Computed values

compound; symmetry; system; measured; method; bulk modulus [GPa]
W7Ta; P-4m2; -; -; EAM (force field); 259
B2 LuAg; -; -; -; DFT-PBEsol; 85
BGaP2; R3m; -; -; DFT-PBEsol; 112
ordered Na0.25Li0.75Cl; Pm-3m; -; -; DFT-PBEsol; 32
body-centered cubic K; -; -; bulk modulus = 3.1 GPa (293 K); DFT-PBEsol; 4
AlBN2; P-4m2; under biaxial strain of -1% in the (110) plane; -; DFT-PBEsol; 279
GaAl3N4; P-4m2; -; -; DFT-PBEsol; 198
MoRhCo2; P4/mmm; -; -; MACE-MPA-0 (machine-learned potential); 245
rock-salt PbTe; Fm-3m; -; bulk modulus = 40.1 GPa; DFT (LDA); 49
L12 AuCu3; -; at 8 GPa; AuCu3 (Pm-3m) at ambient pressure: bulk modulus = 152 GPa; PET-OMAD-S (machine-learned potential); 201
Na2HI; P4/mmm; -; -; DFT-PBEsol; 17
In4P3Bi; I-42m; -; -; DFT-PBEsol; 56